| formula | symmetry | system | method | remark | result | experiment |
|---|---|---|---|---|---|---|
| SnMgSe2 | R-3m | - | PET-OMAD-S (machine-learned potential) | - | atomic volume 23.5 Å³ per atom | - |
| dihafnium silicide | I4/mcm | under uniaxial strain of +1% in the [110] direction | HSE06 | - | minimum optical phonon frequency ω_min at the Γ point (imaginary modes negative) 102.1 cm⁻¹ | - |
| Sc3HfZr2P6 | C2/m | - | HSE06 | - | calculated E_gap 0.00 eV | - |
| In2CdCu2Se3S2 | Cm | - | r2SCAN | - | minimum optical phonon frequency ω_min at the Γ point (imaginary modes negative) 36.87 cm⁻¹ | - |
| BiNa7O6 | R3 | - | r2SCAN | - | electron effective mass m* 0.42 m_e | - |
| Ti3S2Se4 | P-3m1 | at the lattice parameters of Ge3S2Se4 | rVV10 | - | calculated E_gap 0.00 eV | - |
| Al2Si2S3O3 | P1 | - | HISS | - | harmonic mean of the directional hole effective masses 1.109 m_e; G_VRH 64.36 GPa; Young's modulus E in the Hill approximation 162.3 GPa; highest Γ-point phonon frequency of the simulation cell 903.7 cm⁻¹; Poisson's ratio (Hill) 0.261; aggregate compressional wave velocity VP 8.169 km/s | - |
| Al3Ni4Hf | P4/mmm | - | HSE06 | - | calculated E_gap 0.00 eV | - |
| Bi2Te3 | R-3c | - | PBEsol | - | atomic volume 37.3 Å³ per atom | Bi2Te3 (R-3m): volume 33.95 Å³/atom (diffraction) |
| CdCN2 | I-42d | -0.75% biaxial strain in the (100) plane | HSE06 | - | calculated minimum direct band gap 4.151 eV; strain-induced change in total energy 0.398 meV/atom; avg. in-plane stress (+ = tension) -0.502 GPa | - |
| ZrPt6Al | P4/mmm | - | r2SCAN | - | ρ(300 K) 26.4 μΩ-cm | - |
| BAl4As5 | I-4 | - | GFN1-xTB (tight binding) | without LO-TO splitting | highest-frequency Γ mode without LO–TO splitting 534 cm⁻¹ | - |
| InCu2BS4 | I-4 | - | PBEsol | - | compression modulus 96 GPa | - |
| ScHfAl4 | F-43m | - | PET-OMat-S (machine-learned potential) | - | atomic volume 17.7 Å³ per atom | - |
| Mg2CaP2 | P-3m1 | - | LDA | without LO-TO splitting | highest-frequency Γ mode without LO–TO splitting 341 cm⁻¹ | - |
| NiPt2Fe | P4/mmm | - | HSE03 | - | minimum optical phonon frequency ω_min at the Γ point (imaginary modes negative) 104.8 cm⁻¹ | - |